Simulation summary

According to revTPSS, ordered Cd0.25Hg0.75Te [P-43m] has a calculated band gap of 0.0 eV.
At the PBE0 level, P substituting for Sn in SnSi3 [P3m1] (1 in 9) shows a largest spin moment on one atom of 0.062 μB.
At the LDA level, Pb substituting for Ag in AuAgTe4 [P2/c] (1 in 4) (remark: doubtful: it includes the strain energy of another functional's geometry) shows a substitution energy of -0.1 eV.
According to GGA-PBEsol, a neutral vacancy on the C sublattice in HfZr2CN2 [P3m1] (24-atom cell, from the pure elements) has a formation energy of 1.7 eV.
According to r²SCAN, Nb2WVO8 [P2/m] has a density of states within about 0.4 eV of the Fermi level of 0.385 states/eV per atom, a spin polarisation near the Fermi level of 33.46 % and a largest spin moment on one atom of 1.256 μB.
At the GGA-PBEsol level, a Be atom occupying a B lattice site (site 2 of 2) in InB2N3 [Cmc21] (1 in 16) shows a lattice constant a of 2.773 Å, a lattice constant b of 16.18 Å, a lattice constant c of 4.465 Å, a mean distance from the doped site to its 4 nearest neighbours of 1.758 Å and a change in volume per atom of 0.879 %.
At the LDA level, a (11-20)-oriented surface of ordered Cd0.5Zn0.5S [R3m] (9.8 Å film) shows a surface energy of 0.5 J/m².
In the lab, SnSe (orthorhombic (GeS-type, Pnma)) shows an electron affinity of 4.03 eV ((100) face, photoemission plus optical absorption). According to HSE06@PBE, a 2D sheet of orthorhombic tin selenide [Pnma] (3 layers) (remark: doubtful: the k-points may have missed a band edge, or a crossing of bands) has an electron affinity of 3.4 eV.
In experiments on the (0001) surface of Fe2O3 (R-3c), the work function is 5.4 eV (α, single crystal, (0001) face, polished and annealed). According to GGA-PBEsol, a (0001)-oriented surface of ferric oxide [R-3c] (6.6 Å film) has a work function of 4.2 eV.
At the rev-vdW-DF2 level, a 2D sheet of TiSnSe2Te2 [Pm] (2 layers) shows a density of states within about 0.2 eV of the Fermi level of 0.419 states/eV per atom.
According to PW91, a (001)-oriented surface of ordered Hf0.5Zr0.5O2 [P21] (10.5 Å film) has a calculated band gap of 2.2 eV.
At the r²SCAN level, TaMo2 [Fmmm] shows a density of states within about 0.2 eV of the Fermi level of 0.495 states/eV per atom and a mean Fermi velocity of 7.766 10⁵ m/s.
Measurements on TiSi2 (Fddd) find a work function of 4.53 eV (photoemission in ultrahigh vacuum). At the PW91 level, the (001) surface of C54 TiSi2 [Fddd] (12.8 Å film) shows a work function of 3.7 eV.
At the GGA-PBE level, a S atom occupying a N lattice site (site 1 of 8) in ordered Ge0.5Si2.5N4 [Pm] (1 in 16) shows a lattice constant a of 7.777 Å, a lattice constant b of 2.949 Å, a lattice constant c of 7.850 Å, a mean distance from the doped site to its 3 nearest neighbours of 2.319 Å and a change in volume per atom of 2.882 %.
At the PBE+D3(BJ) level, a Sn atom occupying a Si lattice site in orthorhombic silicon disulfide (1 in 16) shows a substitution energy of 1.4 eV.
At the r²SCAN+rVV10+SOC level, a Sb atom occupying a W lattice site (site 1 of 3) in W3MoSe7Te [Cm] (1 in 6) (remark: doubtful: it includes the strain energy of another functional's geometry) shows a substitution energy of 4.0 eV.
According to LDA, a neutral Pb antisite on the Pt site (site 3 of 4) in Pt10HgPbSi2 [Pmmm] (28-atom cell) has a density of states within about 0.4 eV of the Fermi level of 0.292 states/eV per atom.
At the GGA-PBEsol level, the (11-20) surface of L11 PtAg [R-3m] (5.6 Å film) shows a surface energy of 1.9 J/m².
At the GGA-PBE level, Zn2Hg2S3Se [Pmm2] shows a formation energy of -0.4 eV per atom.
At the HSEsol level, a (11-20)-oriented surface of SnSi2CGe2 [P3m1] (7.6 Å film) shows a calculated smallest direct gap of 0.490 eV.
At the mBJ level, an O atom occupying a N lattice site in germanium nitride [I-43d] (1 in 16) shows a calculated widest gap near the Fermi level of 2.540 eV and a calculated gap between filled and empty levels of 0.000 eV.
According to GGA-PBE, the (101) surface of Bi2O2Se [I4/mmm] (3.7 Å film) (remark: doubtful: it includes the strain energy of another functional's geometry) has a surface energy of 0.3 J/m².
According to r²SCAN+rVV10, a (110)-oriented surface of PtPdCo2 [Pmmm] (8.7 Å film) has a density of states within about 0.2 eV of the Fermi level of 0.896 states/eV per atom, a spin polarisation near the Fermi level of -68.16 % and a largest spin moment on one atom of 2.212 μB.
According to r²SCAN, a (010)-oriented surface of Ba3P4 [Fdd2] (4.6 Å film) has an ionization energy of 2.8 eV.
According to SevenNet-0 (machine-learned potential), Pb substituting for In in Ti2Fe4InAs [R-3m] (1 in 4) has a substitution energy of 1.0 eV.
At the GGA-PBEsol level, a (11-20)-oriented surface of dibarium nitride [R-3m] (9.9 Å film) shows a work function of 2.2 eV.
According to RPBE, a B atom occupying a C lattice site (next to 1 Nb and 3 Si) in NbSi2C3 [P3m1] (1 in 12) has a density of states within about 0.4 eV of the Fermi level of 0.324 states/eV per atom.
At the r²SCAN level, a neutral H self-interstitial in Mg2AsH [P4/mmm] (32-atom cell) (remark: doubtful) shows a density of states within about 0.4 eV of the Fermi level of 0.121 states/eV per atom.
At the LAK level, a Zr atom occupying a Ta lattice site in Ta2NbCN2 [Amm2] (25% Zr) shows a density of states within about 0.4 eV of the Fermi level of 0.300 states/eV per atom.
When Na4SnS4 (tetragonal, second modification) is measured, the band gap is 3.25 eV. According to HSE06@PBE, sodium tetrathiostannate [P-421c] has a calculated band gap of 3.1 eV.
At the EAM (force field) level, a (110)-oriented surface of Fe2CoAu [Pmmm] (8.5 Å film) shows a surface energy of 1.4 J/m².
Experimentally, bulk TiNi2Al (Heusler, Fm-3m) has a band gap of 0 eV (a metal, no gap). At the GGA-PBEsol level, a (110)-oriented surface of L21-TiNi2Al (6.3 Å film) shows a calculated band gap of 0.0 eV.